{"compound": "orthorhombic molybdenum digermanide", "system": "+3.6% strain applied along the [100] axis", "method": "r²SCAN", "density of states within about 0.4 eV of the Fermi level [states/eV per atom]": 0.144}
{"compound": "Ni11Ge2Te4", "space_group": "P4mm, No. 99", "method": "rVV10", "lattice constant a [Å]": 3.759, "lattice constant c [Å]": 19.20, "density [g/cm³]": 7.962, "mean distance to the nearest neighbour [Å]": 2.531, "shortest distance from Ni to its first shell of neighbours [Å]": 2.516, "longest distance from Ni to its first shell of neighbours [Å]": 2.705}
{"compound": "Al2Ni", "space_group": "I4/mmm, No. 139", "system": "+1% (001) biaxial strain", "method": "GGA-PBEsol", "density of states within about 0.2 eV of the Fermi level [states/eV per atom]": 0.254, "mean Fermi velocity [10⁵ m/s]": 8.241, "energy relative to the unstrained cell [meV/atom]": 1.155, "mean in-plane stress, positive in tension [GPa]": 1.609}
{"compound": "WCrB4", "space_group": "P-6m2, No. 187", "method": "PET-OMat-S (machine-learned potential)", "formation energy [eV/atom]": -0.36}
{"compound": "L12 PtFe3", "method": "GGA-PBEsol", "volume [Å³/atom]": 12.4, "experiment": "volume 14.49 Å³/atom (diffraction)"}
{"compound": "B2 RuAl", "method": "GGA-PBEsol", "density [g/cm³]": 8.031, "mean distance to the nearest neighbour [Å]": 2.581, "lattice constant a [Å]": 2.980, "mean distance from the Al site to its 8 nearest neighbours [Å]": 2.581, "experiment": "density 7.95 g/cm³ (B2), a = 2.992 Å (diffraction)"}
{"compound": "AlGaAsP", "space_group": "Cm, No. 8", "system": "-1.5% strain applied along the [100] axis", "method": "PET-OMat-S (machine-learned potential)", "energy relative to the unstrained cell [meV/atom]": 1.761, "uniaxial stress, positive in tension [GPa]": -1.690}
{"compound": "ordered Ga0.25Al0.75N", "space_group": "Pm, No. 6", "system": "+1% (010) biaxial strain", "method": "r²SCAN", "calculated band gap [eV]": 3.94, "experiment": "Ga0.25Al0.75N (alloy, wurtzite, P63mc): band gap 5.25 eV (film, 300 K, deep-UV photoluminescence)"}
{"compound": "GaIn6As7", "space_group": "R3m, No. 160", "system": "-0.5% (0001) biaxial strain", "method": "GGA-PBE", "energy relative to the unstrained cell [meV/atom]": 0.495, "mean in-plane stress, positive in tension [GPa]": -0.537}
{"compound": "Zn3Mg3S4Se2", "space_group": "Cm, No. 8", "system": "at the lattice parameters of Mg3Cd3S4Se2", "method": "PBE0@PBE", "calculated band gap [eV]": 2.64}
{"compound": "Ni3RuGe3Si", "space_group": "Pm, No. 6", "system": "-2.4% (001) biaxial strain", "method": "GGA-PBEsol", "lattice constant a [Å]": 5.408, "lattice constant b [Å]": 3.067, "lattice constant c [Å]": 6.211, "density [g/cm³]": 8.434, "mean distance to the nearest neighbour [Å]": 2.329, "shortest distance from Ni to its first shell of neighbours [Å]": 2.258}
{"compound": "PdCo", "space_group": "R-3m", "system": "-2.25% biaxial strain in the (0001) plane, other dimensions held", "method": "r²SCAN", "remark": "not the ground state", "density of states within about 0.4 eV of the Fermi level [states/eV per atom]": 1.240, "largest spin moment on one atom [μB]": 2.039, "experiment": "unstrained PdCo (alloy, Fm-3m): ordered moment 2 μB (for Co, neutron diffuse scattering)"}
{"compound": "Ga2InSbAs2", "space_group": "P3m1, No. 156", "method": "PET-OMat-S (machine-learned potential)", "bulk modulus [GPa]": 49}
{"compound": "TaHfN2", "space_group": "Amm2, No. 38", "system": "+3% strain applied along the [001] axis", "method": "rev-vdW-DF2", "density of states within about 0.4 eV of the Fermi level [states/eV per atom]": 0.319}
{"compound": "SnNbPb2O6", "space_group": "P4/mmm, No. 123", "method": "PW91", "calculated band gap [eV]": 0.00}
{"compound": "PbSiO3 (lead metasilicate)", "space_group": "Pm-3m, No. 221", "system": "-0.8% (111) biaxial strain", "method": "PET-OMat-S (machine-learned potential)", "volume [Å³/atom]": 10.4, "experiment": "unstrained PbSiO3 (P2/c): volume 14.93 Å³/atom (diffraction)"}
{"compound": "CdZn7O8", "space_group": "Amm2", "system": "on the lattice of MgZn7O8", "method": "r²SCAN", "calculated smallest direct gap [eV]": 0.924}
{"compound": "AlGaB4N6", "space_group": "Pm", "method": "CHGNet 0.3.0 (machine-learned potential)", "volume [Å³/atom]": 7.5}
{"compound": "Hf2LaKO6", "space_group": "Fm-3m, No. 225", "system": "external pressure of 9 GPa", "method": "HSE06@PBE", "calculated smallest direct gap [eV]": 5.034}
{"compound": "Bi2CoHf6", "space_group": "P-62m, No. 189", "system": "-1.5% (0001) biaxial strain", "method": "PET-OMAD-S (machine-learned potential)", "energy relative to the unstrained cell [meV/atom]": 4.706, "mean in-plane stress, positive in tension [GPa]": -2.461}
{"compound": "Co6Fe", "space_group": "R-3m, No. 166", "system": "-0.75% (0001) biaxial strain", "method": "GGA-PBEsol", "volume [Å³/atom]": 10.4}
{"compound": "CuAu-ordered Ga0.5Al0.5N", "system": "+1.5% strain applied along the [001] axis", "method": "GW (G0W0@PBE)", "calculated smallest direct gap [eV]": 4.029}
{"compound": "Cd3SSe2", "space_group": "P3m1, No. 156", "method": "optB88-vdW", "calculated band gap [eV]": 0.40}
{"compound": "ordered Mg0.5Cd0.5Se", "space_group": "P4mm, No. 99", "method": "rev-vdW-DF2", "formation energy [eV/atom]": -0.47}